Calculations on orthorhombic Ba₄SbSe₂ [Cmmm, No. 65] with r2SCAN+rVV10 yield a max. atomic moment of 0.05 μ_B. With r2SCAN+U, we obtain for rhombohedral Rb₂LiVCl₆ [R3̄m, No. 166] (remark: the magnetic order is undecided) a max. atomic moment of 1.76 μ_B, a net magnetization of 0.09 T and a FM stabilisation energy against the most favourable competing order of 0.0 meV per magnetic atom. With GGA-PBE, we obtain for tetragonal GdAu₆Si₂ [P4/mmm, No. 123] a max. atomic moment of 6.95 μ_B, a net magnetization of 0.00 T, a Fermi-level spin polarization magnitude of 0.0 % and a FM stabilisation energy against the most favourable competing order of -7 meV per magnetic atom. Calculations on Y4Co2Zn3 [P2/m] with r²SCAN yield a max. atomic moment of 1.25 μ_B, a net magnetization of 0.08 T, a Fermi-level spin polarization magnitude of 3 % and a FM stabilisation energy against the most favourable competing order of 8 meV per magnetic atom. With GGA-PBE, we obtain for CePtIn2 [Cmcm] a max. atomic moment of 0.79 μ_B, a net magnetization of 0.00 T, a Fermi-level spin polarization magnitude of 0.0 % and a FM stabilisation energy against the most favourable competing order of -5 meV per magnetic atom. Calculations on tetragonal Ti₅Fe₄Al₇ [P4mm, No. 99] with GGA-PBE yield a max. atomic moment of 0.26 μ_B, a net magnetization of 0.02 T, a Fermi-level spin polarization magnitude of 1 % and a FM stabilisation energy against the most favourable competing order of -0.3 meV per magnetic atom. With r2SCAN+U, we obtain for orthorhombic MnHfF₆ [Cmcm, No. 63] (remark: the magnetic order is undecided) a max. atomic moment of 4.26 μ_B, a net magnetization of 0.00 T and a FM stabilisation energy against the most favourable competing order of -0.1 meV per magnetic atom. With r²SCAN, we obtain for FePd2Te [I4/mmm] a max. atomic moment of 3.22 μ_B, a net magnetization of 0.00 T, a Fermi-level spin polarization magnitude of 0.0 % and a FM stabilisation energy against the most favourable competing order of -72.5 meV per magnetic atom. Calculations on orthorhombic manganese orthostannate (Mn₂SnO₄) [Cmmm, No. 65] with r2SCAN+U yield a max. atomic moment of 4.31 μ_B, a net magnetization of 0.00 T and a FM stabilisation energy against the most favourable competing order of -42 meV per magnetic atom. When Mn2SnO4 (spinel, Fd-3m) is measured, the saturation moment per atom is 0.0543 μB (magnetisation). Calculations on orthorhombic Er₇Ru₂Po₂ [Imm2, No. 44] with r²SCAN (remark: 4f moments left out; the magnetic order is undecided) yield a max. atomic moment of 0.27 μ_B, a net magnetization of 0.06 T and a Fermi-level spin polarization magnitude of 5 %. Calculations on CrAsO4 [Cmcm] with r²SCAN yield a max. atomic moment of 2.38 μ_B, a net magnetization of 0.00 T and a FM stabilisation energy against the most favourable competing order of -12 meV per magnetic atom. With r2SCAN+U, we obtain for rhombohedral Ba₂Fe₆O₁₁ [R3, No. 146] a max. atomic moment of 4.01 μ_B, a net magnetization of 0.00 T and a FM stabilisation energy against the most favourable competing order of -245 meV per magnetic atom. Calculations on orthorhombic RhOsO₄ [Cmmm, No. 65] with r²SCAN yield a max. atomic moment of 0.20 μ_B, a net magnetization of 0.00 T, a Fermi-level spin polarization magnitude of 0.0 % and a FM stabilisation energy against the most favourable competing order of -7.9 meV per magnetic atom. Calculations on monoclinic Ag₃Ni₂F₇ [Cm, No. 8] with r2SCAN+U yield a max. atomic moment of 1.73 μ_B, a net magnetization of 0.00 T and a FM stabilisation energy against the most favourable competing order of -6.5 meV per magnetic atom. With r2SCAN+rVV10, we obtain for orthorhombic RbGd₂CuSe₄ [Cmcm, No. 63] a max. atomic moment of 6.98 μ_B, a net magnetization of 0.00 T and a FM stabilisation energy against the most favourable competing order of -4 meV per magnetic atom. Calculations on monoclinic dibarium ferrite (Ba₂Fe₂O₅) [C2, No. 5] with r²SCAN yield a max. atomic moment of 3.43 μ_B, a net magnetization of 0.00 T and a FM stabilisation energy against the most favourable competing order of -331 meV per magnetic atom. In the lab, BaFeO2.5 (monoclinic vacancy-ordered perovskite, P21/c) shows an ordered moment of 3.8 μB (for Fe, 300 K, neutron powder diffraction). With r²SCAN, we obtain for trigonal KMnCrSe₂ [P3m1, No. 156] a max. atomic moment of 4.03 μ_B, a net magnetization of 0.00 T and a FM stabilisation energy against the most favourable competing order of -392 meV per magnetic atom. Calculations on CoMnF4 [P2/m] with r2SCAN+U yield a max. atomic moment of 4.25 μ_B, a net magnetization of 0.79 T and a FM stabilisation energy against the most favourable competing order of -16 meV per magnetic atom. With r²SCAN, we obtain for monoclinic europium orthosilicate (Eu₂SiO₄) [C2/m, No. 12] a max. atomic moment of 6.71 μ_B, a net magnetization of 1.68 T and a FM stabilisation energy against the most favourable competing order of 3 meV per magnetic atom. In experiments on Eu2SiO4 (P21/c), the ordered moment is 6.36 μB (for Eu, saturation magnetization per Eu ion). In experiments on Eu2SiO4 (orthorhombic, Pnma), the saturation moment per atom is 1.86 μB (single crystal, 0 K). With GGA-PBE, we obtain for trigonal Zr₂CH [P3m1, No. 156] a max. atomic moment of 0.07 μ_B, a net magnetization of 0.10 T, a Fermi-level spin polarization magnitude of 46 % and a FM stabilisation energy against the most favourable competing order of 7 meV per magnetic atom. Calculations on rhombohedral NiTeI₆ [R3, No. 146] with r2SCAN+rVV10 yield a max. atomic moment of 1.43 μ_B, a net magnetization of 0.00 T and a FM stabilisation energy against the most favourable competing order of -1 meV per magnetic atom. With r²SCAN, we obtain for monoclinic RbCr₅S₈ [C2/m, No. 12] a max. atomic moment of 2.73 μ_B, a net magnetization of 0.00 T and a FM stabilisation energy against the most favourable competing order of -12 meV per magnetic atom. Calculations on monoclinic NiCoF₆ [P2/c, No. 13] with r2SCAN+U yield a max. atomic moment of 3.07 μ_B, a net magnetization of 0.00 T and a FM stabilisation energy against the most favourable competing order of -50 meV per magnetic atom. Calculations on LiFeO2 [P43212] with r2SCAN+U yield a max. atomic moment of 3.71 μ_B, a net magnetization of 0.00 T and a FM stabilisation energy against the most favourable competing order of -262 meV per magnetic atom. Experimentally, LiFeO2 (tetragonal, I41/amd) has an ordered moment of 4.5 μB (for Fe, 77 K).